DFT results

Crystal, Space group, System, Method, Remark, Result, experiment
Cu8Ge3, C2/m, interstitial H, r²SCAN, -, interstitial hydrogen binding energy -0.89 eV; excess volume of the cell with one added H atom over the pristine cell 4.6 Å3; H-induced change in net cell magnetic moment (one atom added) 0.00 μ_B, -
fluorite-type PtSn2, Fm-3m, -, LDA, -, average volume per atom 22 Å3/atom, volume = 22.25 Å³/atom (diffraction)
CeMoN2, Pnma, -, r²SCAN, -, average volume per atom 13 Å3/atom, -
orthorhombic Hf₂Pd₂Au, #63, (110) facet, r²SCAN, -, specific surface energy 1.8 J/m2, -
trigonal barium metaantimonate, #162, -, r²SCAN, -, ΔE_f -2.1 eV/atom, -
triclinic TiMo₃Sb₄O₄F₃₆, #1, -, HSE06, -, computed band gap E_g 4.3 eV, -
La5Bi3, P63/mcm, -, r²SCAN, the magnetic order is undecided, site magnetic moment (max.) 0.31 μ_B; magnetic polarization J 0.07 T; abs(P(E_F)) 19 %; energy of the lowest non-ferromagnetic order relative to the ferromagnetic state 1 meV per magnetic atom, -
triclinic AsTeS₂, #1, -, G₀W₀@r2SCAN, -, "computed E_g,dir − E_g (G0W0, no excitonic effects) 0.16 eV", -